Simulation summary

foordite Nb2SnO6 (uniaxial strain ∥ [100]: -2.4%) was studied in r²SCAN, where its theoretical energy band gap equals 1.90 eV. Experimentally, unstrained Nb2SnO6 (C2/c) has an optical gap of 2.33 eV (roughly, with about 2.45 eV in most powders from a flux, at an unstated temperature, by diffuse reflectance).